First-principles data

Task: estimate the GGA-PBEsol result for La1 N8 O6 Si6 Y3 (space group Cm).
Answer: formation energy -2.2 eV atom⁻¹

Task: estimate the AM05 result for Mg1 S3 Ti1 (space group P1).
Answer: formation energy -1.2 eV atom⁻¹

Task: estimate the DFT-LDA result for In5AlN6 (space group P-4m2).
Answer: formation energy -0.6 eV atom⁻¹

Q: What does PBE+D3(BJ) give for Mg2Hg2OF6 (space group Pmmn) (remark: doubtful: it includes the strain energy of another functional's geometry)?
A: The formation energy is -2.3 eV atom⁻¹.

Q: What does GGA-PBE give for Ge2Sb2Se2Te3 (space group Cm) (remark: doubtful: it includes the strain energy of another functional's geometry)?
A: The formation energy is -0.1 eV atom⁻¹.

Task: estimate the SevenNet-l3i5 (machine-learned potential) result for Co1 Ir1 Mo1 Ni1 (space group Pmmm).
Answer: formation energy -0.1 eV atom⁻¹

Task: estimate the r²SCAN result for Au1 In1 Li1 Sn1 (space group F-43m).
Answer: formation energy -0.2 eV atom⁻¹

Q: What does PET-OMat-S (machine-learned potential) give for Ge1 La2 (space group P63/mmc)?
A: The formation energy is -0.6 eV atom⁻¹.

Q: What does vdW-DF give for As1 In4 P2 Sb1 (space group Cm)?
A: The formation energy is -0.2 eV atom⁻¹.

Q: What does LAK give for Al3 Ni1 Pd1 Y1 (space group P63/mmc) (remark: doubtful: it includes the strain energy of another functional's geometry)?
A: The formation energy is -0.7 eV atom⁻¹.

Task: estimate the GGA-PBEsol result for C1 N1 Ta1 V1 (space group P3m1).
Answer: formation energy -0.7 eV atom⁻¹

Q: What does PBE+U give for CdV3PbO9 (space group Cc)?
A: The formation energy is -2.1 eV atom⁻¹.

Task: estimate the MACE-MPA-0+D3(BJ) (machine-learned potential) result for boehmite (HAlO2) (space group Cmc21).
Answer: formation energy -2.5 eV atom⁻¹
Experiment gives HAlO2 (Cmc21) a formation enthalpy of -995.3 kJ/mol, or -2.579 eV/atom (powder, high-temperature oxide-melt calorimetry).

Task: estimate the MACE-MPA-0 (machine-learned potential) result for Lu1 O8 Ta2 Y1 (space group C2).
Answer: formation energy -3.4 eV atom⁻¹

Task: estimate the PBEsol+D3(BJ) result for Hg1 S2 Se2 Zn3 (space group Pmm2).
Answer: formation energy -0.5 eV atom⁻¹

Task: estimate the revTPSS result for C4 Ge4 Si7 Sn1 (space group P3m1) (remark: doubtful: it includes the strain energy of another functional's geometry).
Answer: formation energy 0.3 eV atom⁻¹